Q: What does DFT-LDA give for a thin film exposing the (100) face of PdMgSr (about 8 Å thick, with Au for the outermost Pd)?
A: The computed band gap is 0.00 eV.

Q: What does r2SCAN meta-GGA give for molybdenum-site tungsten (W_Mo) (next to 3 C and 3 N) in Mo2Ta2CN3 (P3m1, #156) (25% W)?
A: The average DOS within approximately ±0.4 eV of the Fermi level is 0.311 states/eV per atom.

Task: estimate the r2SCAN meta-GGA result for a (110)-oriented surface of orthorhombic PtSi (Pnma, #62) (6.1 Å film).
Answer: average DOS within approximately ±0.2 eV of the Fermi level 0.348 states/eV per atom

Q: What does BEEF-vdW give for neutral hydrogen at an interstitial site (H_i) in TiSiO4 (F-43m, #216) (24-atom cell)?
A: The net spin magnetic moment per cell is 1 μB and the highest spin magnetic moment among all atomic sites is 0.389 μB.

Task: estimate the r2SCAN meta-GGA result for a neutral missing gallium atom (V_Ga) (site 2 of 5) in ordered GaAs0.4Sb0.6 (Cm, #8) (30-atom cell).
Answer: mean radial shift ⟨Δr⟩ of the defect's first neighbours (negative if inward) -0.150 angstrom and largest displacement of a host atom 0.424 angstrom

Task: estimate the DFT (PBEsol) result for K2PdCdHgCl8 (Cm).
Answer: formation energy from the elements -1.17 eV/atom

Task: estimate the HSE06 hybrid DFT result for a neutral missing iron atom (V_Fe) (next to 6 Fe, 3 Nb and 3 Y) in Fe8Nb3Y (P3m1, #156) (36-atom cell).
Answer: net spin magnetic moment per cell 50.77 μB and highest spin magnetic moment among all atomic sites 3.036 μB

Task: estimate the r2SCAN meta-GGA result for silicon-site boron (B_Si) in RuOsTiSi (F-43m, #216) (1 in 8).
Answer: substitution energy 2.92 eV

Task: estimate the HSE06 hybrid DFT result for selenium-site antimony (Sb_Se) (4-fold site) in AgRbSe3 (C2/c, #15) (1 in 18).
Answer: computed largest eigenvalue gap in the neighborhood of the Fermi level 1.114 eV, computed HOMO-LUMO energy gap ΔEHL 1.114 eV, net spin magnetic moment per cell 1 μB and highest spin magnetic moment among all atomic sites 0.464 μB

Q: What does v2-sregTM give for a (100)-oriented surface of ordered GaAs0.5Sb0.5 (P21, #4) (11.4 Å film)?
A: The WF is 4.50 eV.

Q: What does DFT-LDA give for W2TaHfSi2 (Fmm2, #42)?
A: The average DOS within approximately ±0.4 eV of the Fermi level is 0.676 states/eV per atom.

Task: estimate the PET-OMat-S (machine-learned potential) result for indium-site phosphorus (P_In) in BiIn (P4/nmm, #129) (1 in 16).
Answer: substitution energy 0.80 eV

Task: estimate the r2SCAN meta-GGA result for selenium-site chlorine (Cl_Se) in Sc2Se (P63/mmc, #194) (1 in 8).
Answer: a 3.568 angstrom, lattice constant c 12.31 angstrom, mean dopant-site bond length (CN = 6) 2.773 angstrom and volume change per atom -1.174 %

Task: estimate the AM05 result for Te substituting for P (site 3 of 4) in In2PAs (P3m1) (1 in 12).
Answer: computed HOMO-LUMO energy gap ΔEHL 0.000 eV

Q: What does HISS give for a neutral missing nitrogen atom (Va_N) (site 1 of 2) in VSr3N3 (Cmcm, #63) (28-atom cell) (remark: doubtful)?
A: The computed largest eigenvalue gap in the neighborhood of the Fermi level is 0.891 eV.

Q: What does RPA@r2SCAN give for Ag3CuSb4 (Cm, #8) (remark: doubtful: it includes the strain energy of another functional's geometry)?
A: The formation energy referenced to the Cmcm phases of AgSb and CuSb is 19.74 meV per atom.

Task: estimate the DFT-LDA result for a thin film exposing the (010) face of SnRuSe (about 9 Å thick (on the ordered crystal's own axes), with S for the outermost Se).
Answer: WF 4.52 eV

Q: What does r2SCAN-L give for a (100)-oriented surface of PtCo2Si2 (P4/mbm, #127) (16.5 Å film) (remark: doubtful: a missing or small moment may come from starting with too little spin, or none)?
A: The WF is 4.81 eV.

Task: estimate the WC result for a (101)-oriented surface of MoHfSi4 (P4/mmm, #123) (12.0 Å film) (remark: doubtful: it includes the strain energy of another functional's geometry).
Answer: E_surf 2.07 J m⁻²

Task: estimate the r2SCAN meta-GGA result for a (0001)-oriented surface of Ta3S4 (P63/m, #176) (6.6 Å film).
Answer: E_surf 1.08 J m⁻²

Task: estimate the MGGAC result for the (110) surface of Hf2MoIn (P4/mmm) (9.7 Å film).
Answer: WF 4.69 eV

Task: estimate the SOGGA result for the (10-11) surface of V6Fe7 (R-3m) (11.8 Å film) (remark: doubtful).
Answer: WF 4.06 eV

Q: What does DD-PBE0 give for double perovskite TaInBa2O6?
A: The computed largest eigenvalue gap in the neighborhood of the Fermi level is 6.536 eV and the computed HOMO-LUMO energy gap ΔEHL is 6.536 eV.

Task: estimate the r2SCAN+SOC result for antimony-site tin (Sn_Sb) (site 3 of 4) in Al5InAs2Sb4 (P3m1, #156) (1 in 12) (remark: doubtful: it includes the strain energy of another functional's geometry).
Answer: substitution energy 1.20 eV

Task: estimate the r2SCAN meta-GGA result for Ni substituting for Nb (12-fold site) in Nb2B3 (Cmcm) (25% Ni).
Answer: a 3.304 angstrom, b-axis lattice constant 19.18 angstrom, lattice constant c 3.096 angstrom, mean dopant-site bond length (CN = 12) 2.423 angstrom and volume change per atom -2.708 %

Q: What does HSE06 hybrid DFT give for sulfur-site germanium (Ge_S) in GaS (R-3m, #166) (1 in 14) (remark: doubtful)?
A: The computed largest eigenvalue gap in the neighborhood of the Fermi level is 1.013 eV.
In experiments on GaS (3-layer polytype, R-3m), the band gap is 2.55 eV (film, room-temperature photoluminescence).

Task: estimate the PBEsol+DMFT result for Co substituting for Mn in La2MnPt4Si3 (P-4m2) (1 in 4) (remark: not the ground state).
Answer: long-time d-shell moment in the paramagnet (maximum over sites) 3.724 μB and largest instantaneous d-electron local moment 3.850 μB

Q: What does optB88-vdW give for AgPd2Sc2 (P4/mbm, #127)?
A: The average DOS within approximately ±0.4 eV of the Fermi level is 0.719 states/eV per atom.

Q: What does BEEF-vdW give for Li substituting for Ag (next to 10 Ag and 2 Pt) in PtAg8 (I4/mmm) (1 in 24)?
A: The average DOS within approximately ±0.4 eV of the Fermi level is 0.232 states/eV per atom.

Q: What does HSE06 hybrid DFT give for a (010)-oriented surface of CoNb2Si2 (C2/m, #12) (3.7 Å film)?
A: The average DOS within approximately ±0.2 eV of the Fermi level is 0.478 states/eV per atom.

Q: What does DFT (PBEsol) give for a (001) film of MgIn8 (about 10 Å thick, with Ga for the outermost In)?
A: The mean nearest-neighbour distance is 3.019 angstrom, the separation of the outermost nuclei along the surface normal is 7.034 angstrom and the substituent–host NN distance in the slab is 3.107 angstrom.

Q: What does r2SCAN meta-GGA give for Si2GeC2 (Cm, #8)?
A: The formation energy from the elements is 0.08 eV/atom.